DFT results

When intermetallic TiNb3Ga4 [#25] is calculated with BEEF-vdW, the average DOS within approximately ±0.2 eV of the Fermi level is 0.416 states/eV per atom.

We ran MACE-MPA-0 (machine-learned potential) on tantalum niobium sulfide (TaNbS5) [#71] (remark: without LO-TO splitting) and found that its top zone-centre optical mode is 413 cm-1.

We ran hybrid DFT (HSE06) on MgCdHg2Se4 [I-42m] (+3% biaxial strain in the (110) plane, other dimensions held) and found that its calculated bandgap energy is 0.88 eV.

We ran DFT (r2SCAN) on intermetallic TiIrCuAl5 [#156] and found that its formation energy is -0.49 eV per atom.

We ran DFT (PBEsol) on ordered Mn8Sn0.5Ge0.5 [#12] and found that its average DOS within approximately ±0.4 eV of the Fermi level is 1.207 states/eV per atom, its Voigt–Reuss–Hill shear modulus is 111.5 GPa, its E_Hill is 292.3 GPa, its Poisson's ratio (Hill) is 0.311, its vL (polycrystal) is 6.759 km s⁻¹ and its vt (polycrystal) is 3.538 km s⁻¹.

When MnFePt2Ni4 [Pmm2] (-0.8% biaxial strain in the (001) plane) is calculated with DFT (r2SCAN), the calculated bandgap energy is 0.00 eV.

When BiC2Pb3Y8 [#38] is calculated with PET-OMat-S (machine-learned potential), the Voigt–Reuss–Hill shear modulus is 35.11 GPa, the E_Hill is 88.95 GPa, the Poisson's ratio (Hill) is 0.267, the vL (polycrystal) is 3.985 km s⁻¹, the vt (polycrystal) is 2.248 km s⁻¹ and the elastic Debye temperature θD is 249.0 K.

We ran MACE-MPA-0 (machine-learned potential) on rubidium silver ruthenium chloride (RbAgRuCl6) [#149] and found that its C44 is 5.02 GPa, its Poisson's ratio (Hill) is 0.346, its vL (polycrystal) is 2.344 km s⁻¹, its vt (polycrystal) is 1.137 km s⁻¹ and its elastic Debye temperature θD is 119.7 K.

We ran hybrid DFT (HSE06) on CdGeS2 [#123] (on the lattice of MgGeS2) and found that its average DOS within approximately ±0.2 eV of the Fermi level is 0.033 states/eV per atom.

We ran DFT (PBEsol) on Pd5P [Cmme] and found that its formation energy is -0.16 eV per atom.

When intermetallic Ta4VWMn2 [#123] (+3% biaxial strain in the (001) plane) is calculated with GAM, the calculated bandgap energy is 0.00 eV.

We ran r²SCAN+rVV10 on cesium copper hafnium selenide (Cs2Cu2HfSe4) [#21] (remark: doubtful) and found that its mh* (harmonic average over directions) is 2.236 mₑ.

We ran hybrid DFT (HSE06) on rhombohedral Ba2BiO6Ta (at 2 GPa) and found that its calculated bandgap energy is 3.56 eV. In experiments on Ba2BiO6Ta (R-3), the band gap is 3.2 eV (film, 40 nm, optical absorption).

We ran BEEF-vdW on intermetallic Ta2MnPt9 [#123] and found that its total magnetic moment per atom is 0.41 μB per atom.

We ran PET-OMat-S (machine-learned potential) on vanadium molybdenum boride (VMoB2) [#38] and found that its Voigt–Reuss–Hill shear modulus is 201.4 GPa, its E_Hill is 487.8 GPa, its Poisson's ratio (Hill) is 0.211, its vL (polycrystal) is 8.753 km s⁻¹, its vt (polycrystal) is 5.296 km s⁻¹ and its elastic Debye temperature θD is 816.0 K.

We ran DD-r²SCANH on KP3O8 [C2/m] and found that its calculated bandgap energy is 9.43 eV.

We ran HISS on intermetallic TaFeCo4 [#216] and found that its average DOS within approximately ±0.2 eV of the Fermi level is 0.264 states/eV per atom, its spin polarisation near the Fermi level is -0.06 % and its max. atomic spin moment ms is 3.346 Bohr magnetons.

When CIn4SSe [#74] is calculated with DFT (PBEsol), the volume per atom is 23.3 Å^3/atom.

When ordered GaSe0.75S0.25 [#8] (+1.5% shear strain between [010] and [100]) is calculated with rev-vdW-DF2, the mh* (harmonic average over directions) is 0.246 mₑ, the E(ε) − E(0) is 0.192 meV atom⁻¹ and the shear stress is 0.171 GPa.

We ran DFT (PBEsol) on lead bismuth oxide (PbBi2O6) [#162] and found that its C33 is 79.33 GPa, its C44 is 37.34 GPa, its Poisson's ratio (Hill) is 0.314, its vL (polycrystal) is 3.971 km s⁻¹, its vt (polycrystal) is 2.069 km s⁻¹ and its elastic Debye temperature θD is 273.9 K.

When WSn2 [Fddd] is calculated with SG4, the volume per atom is 20.5 Å^3/atom.

When intermetallic FeCo4Pd [#191] is calculated with EAM (force field) (remark: without LO-TO splitting), the top zone-centre optical mode is 294 cm-1.

When CoCu3Nb4Ta4Ti4 [#215] is calculated with MACE-MPA-0 (machine-learned potential), the lowest q = 0 optical phonon frequency ν_opt (minus sign if imaginary) is 66.79 cm-1.

We ran r²SCAN+D3(BJ) on VZrPt2S8 [P3m1] (at 1 GPa) and found that its relative volume change is -2.614 %.